First-principles data

1. BiFe12O19 in Cmcm: r2SCAN+U volume 10.9 Å³ per atom
2. LuB3O6 in Ibam: r2SCAN meta-GGA volume 9.5 Å³ per atom
3. Ca3MgFe4Sn12 in P42/mmc: r2SCAN meta-GGA volume 23.0 Å³ per atom
4. AlWO5 in P21/c: r2SCAN+rVV10 volume 11.3 Å³ per atom
5. Mo5S12 in C2, spin polarization neglected: rev-vdW-DF2 volume 30.3 Å³ per atom
6. NaAg2Cu2Fe5Se10 in I-4: r2SCAN meta-GGA volume 23.2 Å³ per atom
7. YMo2N5 in Pbam: r2SCAN meta-GGA volume 12.5 Å³ per atom
8. LaAu2InO4 in P4mm: r2SCAN meta-GGA volume 16.1 Å³ per atom
9. MoTcP2 in P63/mmc: r2SCAN meta-GGA volume 14.2 Å³ per atom
10. Pb3TiO4 in Pm: r2SCAN+U+rVV10 volume 17.2 Å³ per atom
11. CrSiTeO7 in P21: r2SCAN+rVV10 volume 12.0 Å³ per atom
12. MgGa2TiO6 in P-1: r2SCAN meta-GGA volume 10.9 Å³ per atom
13. CuInXeBr4 in C2/c: r2SCAN+rVV10 volume 32.8 Å³ per atom
14. Y2Sc2ZrP3 in C2/m: r2SCAN+rVV10 volume 21.6 Å³ per atom
15. LiCuTe in F-43m: HSEsol volume 19.7 Å³ per atom
16. Ag3F8 in P21/c: r2SCAN meta-GGA volume 13.6 Å³ per atom; vs measured: volume 13.71 Å³/atom (diffraction)